hybrid DFT (HSE06) predicts that Mg2GaSbO6 [R3] has a total magnetic moment per atom of 0.0 Bohr magnetons per atom.
DFT (r2SCAN) predicts that MoTaSe$_4$ [#187] has a formation enthalpy of -0.8 eV atom⁻¹.
hybrid DFT (HSE06) gives YZn2SbO6 [R3] a theoretical band gap E$_g$ of 4.0 eV.
r2SCAN+rVV10 predicts that Be$_3$ZnI$_4$Br$_4$ [#5] has a mass density of 4.01 g/cc, an energy relative to competing phases of 22 meV per atom and a cohesive energy of the solid of 2.97 eV atom⁻¹.
r2SCAN+rVV10 predicts that NiYb [#221] has a maximum local moment m$_{max}$ of 0.43 μB, a magnetisation μ$_{0M}$ of 0.00 T, a magnitude of the spin polarization at the Fermi level of 0.0 % and a lowest energy among non-FM spin configurations, referenced to FM of -23 meV per magnetic atom.
DFT (r2SCAN) predicts that barium disulfate (BaS$_2$O$_7$) [#5] has an atomic volume of 14 A^3/atom.
DFT (r2SCAN) gives Ca$_2$LiSiN$_3$ [#12] (remark: without LO-TO splitting) a highest phonon wavenumber at q = 0 (without LO–TO splitting) of 889 cm-1.
DFT (r2SCAN) gives Mo$_2$BiTlO$_8$ [#49] a CBM effective mass of 0.84 m0.
r2SCAN+rVV10 gives Hg$_3$SO$_4$ [#13] an atomic volume of 18 A^3/atom.
DFT (r2SCAN) predicts that molybdenum tetrasulfide (MoS$_4$) [#148] has a mass density of 3.06 g/cc, an energy relative to competing phases of 396 meV per atom, a cohesive energy of the solid of 3.68 eV atom⁻¹ and a D(E$_F$) of 0.20 per eV per atom.
hybrid DFT (HSE06) gives SiHCl [#62] a theoretical E$_g$ (direct) of 3.36 eV.
DFT (r2SCAN) predicts that bismuth scandium oxide (BiScO$_3$) [#62] has an atomic volume of 13 A^3/atom. As measured, BiScO3 (C2) has a volume of 13.73 Å³/atom (diffraction).
DFT (r2SCAN) predicts that CuPSe [#20] has a mass density of 4.99 g/cc, an energy relative to competing phases of 40 meV per atom and a cohesive energy of the solid of 3.42 eV atom⁻¹.
hybrid DFT (HSE06) gives CaFeO3 [P21/c] a theoretical E$_g$ (direct) of 1.55 eV and a mass density of 4.51 g/cc.
r2SCAN+rVV10 gives ordered KBr$_{0.5}$Cl$_{2.5}$ [#2] an atomic volume of 28 A^3/atom.
r2SCAN+D4 gives GaOF [P41212] an atomic volume of 11 A^3/atom.